Calculated properties

* YFe2N6 [No. 191]: optB88-vdW+U+SOC calculated band gap 0.0 eV
* Hf2TiTe6 [No. 12]: SOGGA calculated band gap 0.0 eV
* Ge2TiTe4 [C2/m]: LDA calculated band gap 0.0 eV
* KSrCO3F [No. 187]: GW (G₀W₀@PBE) calculated band gap 6.8 eV [lab value: optical gap = 6.36 eV (single crystal, UV transmission cut-off wavelength)]